Simulation summary

1. CoNi₂Cu₂ (R3m): MACE-MPA-0 (machine-learned potential) (remark: without LO-TO splitting) top zone-centre optical mode 257 cm^-1
2. AgCuBr₂ (P3m1): GGA-PBEsol average electron effective mass 0.12 m₀
3. BaAl4 (I4/mmm), +3% biaxial strain in the (001) plane: r2SCAN+D3(BJ) V/N 24 Å³/atom
4. bismuth(III) telluride (Bi₂Te₃) (R3̄m), -0.75% (0001) biaxial strain: GFN1-xTB (tight binding) V/N 30 Å³/atom [experiment: unstrained Bi2Te3 (R-3m): volume 33.87 Å³/atom (diffraction)]
5. CrFeNi₂ (Pmmm), +1.6% (001) biaxial strain: SevenNet-l3i5 (machine-learned potential) ΔE vs. the undeformed cell 6.214 meV per atom, mean biaxial stress (tension positive) 5.619 GPa
6. HfSn₄S₈Se₂ (P3m1): PET-MAD-S 1.6+D3(BJ) (machine-learned potential) lowest zone-center optical phonon frequency (negative if imaginary) 14.18 cm^-1
7. KMg₂Se₂ (I4/mmm), external pressure of 1.5 GPa: GGA-PBE V/N 27 Å³/atom
8. InBSb₂ (P3m1): PET-OMat-S (machine-learned potential) bulk elastic modulus 46 GPa
9. Mg5ZnO6 (Cmmm), at 2.5 GPa: GGA-PBEsol V/N 9 Å³/atom
10. bismuth oxytelluride (Bi₂O₂Te) (R3̄m), same cell size and shape as Bi₂O₂Se: PBE+D3(BJ) average nearest-neighbor distance 2.475 Å, mean bond length between the Te site and its 6 nearest neighbours 3.167 Å
11. ordered Si₀.₅Ge₀.₂₅Sn₀.₂₅ (P3m1), uniaxial strain ∥ [0001]: +0.5%: r²SCAN average Poisson strain -0.085 %
12. layered hexagonal aluminum nitride (P6₃/mmc), external pressure of 10 GPa: GGA-PBEsol ρ 3.609 g/cm^3, average nearest-neighbor distance 1.888 Å, smallest separation between any aluminum atom and another atom 1.888 Å [experiment: AlN (P63mc) at ambient pressure: density 3.255 g/cm³ (ceramic, 98-99.8% purity)]
13. Pt₃Pd₅Si₈ (Cm): GGA-PBE ρ 9.176 g/cm^3, average nearest-neighbor distance 2.449 Å, a-axis lattice constant 12.16 Å, b 7.092 Å, lattice constant c 5.632 Å, angle between the a and c axes of the conventional cell 90.05 degrees
14. NiInSn (Amm2): GGA-PBEsol mean Fermi speed 6.954 10⁵ m/s
15. MnOs4C2P (I4/mcm): GGA-PBE V/N 12 Å³/atom
16. ordered Hf₀.₅Zr₀.₅O₂ (R3̄m): PBE0@PBE theoretical lowest direct band-gap energy E_dir 6.298 eV